| crystal | symmetry | case | expt. | functional | result |
|---|---|---|---|---|---|
| Ca3GeSe3S | R3m | - | - | r2SCAN+rVV10 | magnetic moment per atom 0.00 μB per atom |
| Al38VN39 | P31m | - | - | DFT (r2SCAN) | energy relative to competing phases 27 meV/atom; E_coh 5.80 eV atom⁻¹ |
| MgBeF4 | I-4 | - | - | a hybrid's calculation of manganese's light (HSE06 ΔSCF on r2SCAN+U's structure, scaled to measurement) | photon energy of Mn(II) emission 2.54 eV |
| Ba3PdGe2 | Cmcm | - | - | DFT (r2SCAN) | calculated density 5.60 g cm⁻³; energy relative to competing phases 64 meV/atom; E_coh 3.66 eV atom⁻¹; DOS at E_F 0.29 per eV per atom |
| Cu2TiO3 | C2/m | - | - | DFT (r2SCAN) | ΔH_f -1.84 eV atom⁻¹ |
| Ba7CuAl17Se32 | P1 | - | - | DFT (r2SCAN) | ΔH_f -1.39 eV atom⁻¹ |
| Ag15CuB16O32 | P1 | - | - | r2SCANh | ΔH_f -1.65 eV atom⁻¹ |
| iron monosilicide | C2/m | (201)-oriented surface | - | DFT (r2SCAN) | workfunction 4.24 eV |
| TiSi11N16 | Pm | - | - | the study of doping limits (r2SCAN, against HSE06's band edges) | n-type doping limit below the conduction band minimum -0.11 eV |
| Ni5PtZn2 | P-4m2 | (111)-oriented surface | - | DFT (r2SCAN) | workfunction 4.57 eV |
| Fe2VAl | F-43m | - | - | DFT (r2SCAN) | ΔH_f -0.13 eV atom⁻¹ |
| Mn2Os3Si | P-62m | - | - | DFT (r2SCAN) | mean atomic volume 13.5 Å^3/atom |
| Pb8Cr7OsO32 | P1 | element: Os | - | r2SCAN, with a core hole | average Os 4f7/2 binding energy (core-hole method) 53.55 eV; ΔE_B of Os 4f7/2 (max − min over sites) 0.00 eV |
| Na3PO3S | R3c | - | - | DFT (r2SCAN) | calculated density 2.51 g cm⁻³; energy relative to competing phases -19 meV/atom; E_coh 4.33 eV atom⁻¹ |
| InAlTiGeO6 | C2 | - | - | hybrid DFT (HSE06) | calculated E_g (direct) 4.02 eV; calculated electronic band gap E_g with SOC included 3.91 eV |
| aluminum antimonate | I41md | - | - | hybrid DFT (HSE06) | mean atomic volume 10.2 Å^3/atom |
| FeGa | P4/mmm | - | FeGa (R-3m): volume = 13.33 Å³/atom (diffraction) | DFT (r2SCAN) | mean atomic volume 12.9 Å^3/atom |
| PdInSn | F-43m | (111) surface | - | DFT (r2SCAN) | surface energy γ 0.75 J m-2 |
| Ti2Au2BN | P-3m1 | (0001)-oriented surface | - | DFT (r2SCAN) | r2SCAN-calculated fluorine adsorption energy ΔE_F 0.60 eV |
| Ti3B2N2 | R-3m | - | - | DFT (r2SCAN) | elastic shear modulus 226 GPa; Young's modulus 534 GPa |
| γ-indium monoselenide | R3m | - | smallest direct gap = 1.35 eV (rhombohedral) | r2SCAN+rVV10 | calculated E_g (direct) 0.80 eV |
| Sb4As2Te3 | P-3m1 | - | - | r2SCAN+D4 | bulk modulus K 35 GPa |
| CuSi17As3 | Pm | without spin polarization | - | DFT (r2SCAN) | calculated density 2.92 g cm⁻³; E_coh 4.34 eV atom⁻¹; DOS at E_F 0.018 per eV per atom |
| ZnIn2SiP4 | Pc | (010) surface | - | the study of adsorption in HSE06+D4 (starting from r2SCAN+rVV10's structures) | HSE06-D4 E_ad of H 0.21 eV |
| Y2Pd | I4/mcm | - | - | DFT (r2SCAN) | calculated density 6.15 g cm⁻³; energy relative to competing phases 64 meV/atom; E_coh 4.68 eV atom⁻¹; DOS at E_F 0.98 per eV per atom |
| Ga4SbAs3 | P-43m | - | - | r2SCAN+rVV10 | elastic shear modulus 43 GPa; Young's modulus 108 GPa |
| Hf2Sn | Pnma | - | - | DFT (r2SCAN) | elastic shear modulus 57 GPa; Young's modulus 148 GPa |
| Nb2VO3 | P4/mmm | - | - | DFT (r2SCAN) | elastic shear modulus 142 GPa; Young's modulus 354 GPa |
| gadolinium oxycarbonate | Cmcm | - | - | DFT (r2SCAN) | largest site-resolved magnetic moment 6.87 μ_B; volume magnetization μ_0M 0.00 T; FM stabilisation energy against the most favourable competing order -3 meV per magnetic atom |
| LaGa6 | Cmcm | - | - | DFT (r2SCAN) | elastic shear modulus 36 GPa; Young's modulus 93 GPa |
| Sc2Fe3Co | P-43m | - | - | DFT (r2SCAN) | calculated density 6.07 g cm⁻³; energy relative to competing phases 14 meV/atom; E_coh 4.70 eV atom⁻¹; DOS at E_F 0.34 per eV per atom |
| scandium(III) sulfide | Pnma | - | - | the study of doping limits (r2SCAN, against HSE06's band edges) | p-type doping limit relative to the valence band maximum 0.33 eV; n-type doping limit below the conduction band minimum -0.33 eV |